Computed values

- TiZrHfTe3S3 (space group P1): optB88-vdW formation energy from the elements -1.30 eV/atom
- La2Rh3Ge (space group R-3m), -4.5% biaxial strain in the (0001) plane, other dimensions held: optB88-vdW D(E) averaged from about 0.2 eV below to about 0.2 eV above EF 0.525 states/eV per atom
- CdSrNBr (space group R-3m): DFT-PBEsol bulk modulus B0 63 GPa
- CdRbP (space group P63/mmc): DFT (LDA) formation energy from the elements -0.36 eV/atom
- YLi2RbCl6 (space group R-3): DFT-HSE06 calculated direct gap Eg,dir 6.856 eV
- Cd5SnSe5Te (space group P3m1), same cell size and shape as SnGe5Se5Te: WC calculated band gap 0.00 eV
- CaCd2Ag2 (space group I4/mmm): MS-B86bl V/N 23.9 Å^3/atom
- paramontroseite vanadium dioxide, shear strain of +3.6% between the [001] and [100] directions: DFT-r2SCAN wavenumber of the lowest-lying optical phonon at the Brillouin zone centre (negative if imaginary) 43.31 cm⁻¹
- LaScO3 (space group P21/m): DFT-PBEsol polycrystalline shear modulus in the Voigt-Reuss-Hill approximation 47.05 GPa, E_VRH 122.4 GPa, ν_VRH 0.300, isotropic aggregate VP 5.776 km/s, polycrystalline shear wave velocity 3.086 km/s
- Ru2Ni2SrBaGe4 (space group C222): MACE-MPA-0 (machine-learned potential) polycrystalline shear modulus in the Voigt-Reuss-Hill approximation 27.88 GPa, E_VRH 71.93 GPa, ν_VRH 0.290, isotropic aggregate VP 3.718 km/s, polycrystalline shear wave velocity 2.022 km/s, elastic Debye temperature θD 246.1 K
- Sb2Ga2PAs3 (space group Pmm2): DFT-HSE06 (remark: without LO-TO splitting) highest phonon wavenumber at q = 0 (without LO–TO splitting) 296 cm⁻¹
- BeTe (space group F-43m): DD-r2SCANH calculated direct gap Eg,dir 4.814 eV [observed: smallest direct gap 4.2 eV]
- L11 CuPt, under an applied pressure of 3 GPa: DFT-HSE06 wavenumber of the lowest-lying optical phonon at the Brillouin zone centre (negative if imaginary) 108.8 cm⁻¹
- BiCsSeS (space group Cm): DFT-r2SCAN maximum zone-centre vibrational frequency of the computational cell 217.4 cm⁻¹, ΔE_mix vs. R3m CsBiSe2 and R3m CsBiS2 6.004 meV per atom
- MgZn2Se3 (space group P3m1): DFT-PBEsol bulk modulus B0 58 GPa
- InN (indium nitride), under uniaxial strain of -2.4% in the [11-20] direction, other dimensions fixed: vdW-DF2 (remark: without LO-TO splitting) highest phonon wavenumber at q = 0 (without LO–TO splitting) 520 cm⁻¹ [observed: InN (F-43m): highest zone-centre phonon 457 cm⁻¹ (film, Raman scattering)]
- TiTe (titanium monotelluride) (space group Pnma): DFT-PBEsol wavenumber of the lowest-lying optical phonon at the Brillouin zone centre (negative if imaginary) 83.91 cm⁻¹
- CuScCl4 (space group I-4): vdW-DF-cx second-order elastic constant C33 19.61 GPa, second-order elastic constant C44 9.77 GPa, ν_VRH 0.293, isotropic aggregate VP 2.759 km/s, polycrystalline shear wave velocity 1.492 km/s, elastic Debye temperature θD 170.3 K
- MoV4 (space group R-3m), under an applied pressure of 12 GPa: DFT-r2SCAN (remark: without LO-TO splitting) highest phonon wavenumber at q = 0 (without LO–TO splitting) 289 cm⁻¹
- WCd3N4 (space group I-42m): PET-MAD-S 1.6 (machine-learned potential) V/N 15.3 Å^3/atom
- CoAsS (space group Pmn21): DFT-PBEsol (remark: without LO-TO splitting) highest phonon wavenumber at q = 0 (without LO–TO splitting) 403 cm⁻¹
- SnTiTe4 (space group P3m1), (0001) biaxial strain, ε = +0.75%: r2SCAN+SOC D(E) averaged from about 0.2 eV below to about 0.2 eV above EF 0.436 states/eV per atom
- CuCo3Ti4 (space group Pmmm), shear strain of +4.5% between the [100] and [010] directions: WC (remark: doubtful: the result may owe much to the strain of another method's geometry) largest on-site spin moment 0.699 μB
- Ti2ZnN (space group P63/mmc), -1.2% uniaxial strain along [1-100]: DFT-HSE06 D(E) averaged from about 0.2 eV below to about 0.2 eV above EF 0.340 states/eV per atom, E(ε) − E(0) 1.924 meV per atom, uniaxial stress σ (positive in tension) -3.938 GPa
- Lu2Ba2O5 (space group P4/mmm), under an applied pressure of 4 GPa: DFT-PBEsol V/N 16.2 Å^3/atom
- SnZr2Se3Te3 (space group Cm): r2SCAN+rVV10 calculated density 5.828 g cm⁻³, mean NN distance 2.749 Å, lattice parameter a 14.75 Å, cell parameter along the b axis 3.872 Å, cell length c 9.592 Å, conventional-cell β 106.7 deg
- Sc3GeTe2 (space group Immm): DFT-HSE06 wavenumber of the lowest-lying optical phonon at the Brillouin zone centre (negative if imaginary) 73.03 cm⁻¹
- AgAl5 (space group P4/mmm): DFT-HSE06 D(E) averaged from about 0.2 eV below to about 0.2 eV above EF 0.322 states/eV per atom
- Pt2YLa (space group Amm2): HISS D(E) averaged from about 0.2 eV below to about 0.2 eV above EF 0.553 states/eV per atom, average band velocity magnitude at EF 5.499 10⁵ m/s
- Ti3Ta3CN2 (space group P3m1): PET-OMAD-S (machine-learned potential) second-order elastic constant C44 86.33 GPa, ν_VRH 0.290, isotropic aggregate VP 5.674 km/s, polycrystalline shear wave velocity 3.088 km/s, elastic Debye temperature θD 439.2 K
- Cd3BaS4 (space group P4/mmm), under an applied pressure of 2 GPa: PBEsol+D3(BJ) D(E) averaged from about 0.2 eV below to about 0.2 eV above EF 0.225 states/eV per atom
- PbKCsF6 (space group P3m1), (0001) biaxial strain, ε = -1%: DFT-r2SCAN lattice parameter a 6.199 Å, cell length c 4.880 Å, calculated density 5.043 g cm⁻³, mean NN distance 2.261 Å, minimum first-shell distance around F 2.073 Å, longest F–X distance (X = first-shell neighbor) 2.082 Å